Calculated properties

Nb6BiSb (Pm-3); PBEsol; V/N: 18.3 Å³ per atom
Ti (Fm-3m); PET-OMAD-S (machine-learned potential); V/N: 16.7 Å³ per atom; vs measured: Ti (P63/mmc): volume = 17.64 Å³/atom (diffraction)
Co2As (P4/nmm); PBEsol; V/N: 11.8 Å³ per atom; vs measured: Co2As (P-62m): volume = 12.40 Å³/atom (diffraction)
HfZr2SiO8 (R-3m); PBEsol; V/N: 10.1 Å³ per atom
Ga2Al2P3As (Amm2), -1.2% uniaxial strain along [010]; PBEsol+D3; V/N: 20.7 Å³ per atom
alpha-molybdenum monoboride, uniaxial [100] strain of +1%; PET-MAD-S 1.6 (machine-learned potential); V/N: 10.4 Å³ per atom; vs measured: unstrained MoB (I41/amd): volume = 10.23 Å³/atom (diffraction)
Ge4SiC3 (Pmm2); PET-OMat-S (machine-learned potential); V/N: 14.6 Å³ per atom
wurtzite aluminum phosphide, uniaxial [1-100] strain of -1%; BLYP; V/N: 22.0 Å³ per atom
EuIr4P4 (P42/nmc); PBE+U; V/N: 16.2 Å³ per atom
BaSn5 (P6/mmm); r2SCAN; V/N: 31.9 Å³ per atom
tin dioxide (P3_221); LDA; V/N: 14.5 Å³ per atom; vs measured: SnO2 (P42/mnm): volume = 11.92 Å³/atom (diffraction)
niobium nitride (Fm-3m); MACE-MPA-0 (machine-learned potential); V/N: 11.0 Å³ per atom; vs measured: volume = 10.50 Å³/atom (diffraction)
ordered Na0.25Li1.75O (Cm), biaxially strained by -0.5% in the (010) plane; PBE; V/N: 9.4 Å³ per atom
AuNiSn2 (R3); PBE; V/N: 20.5 Å³ per atom
CO2 (C2/c); MACE-MPA-0 (machine-learned potential); V/N: 8.1 Å³ per atom; vs measured: CO2 (Pa-3): volume = 14.82 Å³/atom (150 K, diffraction)
Mo6AgS8 (R-3), +1.5% uniaxial strain along [1-100]; PBE; V/N: 18.6 Å³ per atom
TiSiC2 (P6_3mc), biaxially strained by -1% in the (0001) plane; PBE; V/N: 11.7 Å³ per atom
silver, at p = 9 GPa; rSCAN; V/N: 16.1 Å³ per atom; vs measured: Ag (Fm-3m) at ambient pressure: volume = 16.87 Å³/atom (diffraction)
GaSe (C2/m); rev-vdW-DF2; V/N: 24.9 Å³ per atom; vs measured: GaSe (P63/mmc): volume = 24.24 Å³/atom (diffraction)
Li2TaNbO6 (C2), biaxially strained by -1% in the (100) plane; SevenNet-0 (machine-learned potential); V/N: 12.2 Å³ per atom
silica (C222_1), biaxially strained by -1% in the (001) plane; PBEsol; V/N: 13.3 Å³ per atom; vs measured: unstrained SiO2 (C2221): volume = 15.08 Å³/atom (diffraction)
ordered W0.25Mo0.75 (P-1); EAM (force field); V/N: 15.8 Å³ per atom
InGa4AlN6 (Cm), uniaxial [100] strain of +2%; MACE-MPA-0 (machine-learned potential); V/N: 12.3 Å³ per atom
TiGeO4 (Cmmm), biaxially strained by -1% in the (100) plane; PET-MAD-S 1.6 (machine-learned potential); V/N: 9.7 Å³ per atom
ThCr2Si2-type LaPd2As2, biaxially strained by +1.5% in the (001) plane; r2SCAN; V/N: 19.8 Å³ per atom
anti-rutile dititanium nitride; r2SCAN; V/N: 12.3 Å³ per atom; vs measured: volume = 12.37 Å³/atom (diffraction)
NaBiHf2O6 (P4mm); MACE-MPA-0 (machine-learned potential); V/N: 14.3 Å³ per atom
ordered Ga0.5Al0.5 (C2/m); PBEsol; V/N: 16.9 Å³ per atom
ordered Si0.5Ge0.5 (R-3m), uniaxial [11-20] strain of +1%; Tersoff (force field); V/N: 21.4 Å³ per atom
Si8Ge7C (F-43m), biaxially strained by -1% in the (001) plane; GFN1-xTB (tight binding); V/N: 21.1 Å³ per atom
lanthanum oxytelluride (I4/mmm); PBE; V/N: 22.6 Å³ per atom; vs measured: volume = 22.26 Å³/atom (diffraction)
AgGaSSe (C2), I212121 site ordering; PET-OMAD-S (machine-learned potential); V/N: 22.5 Å³ per atom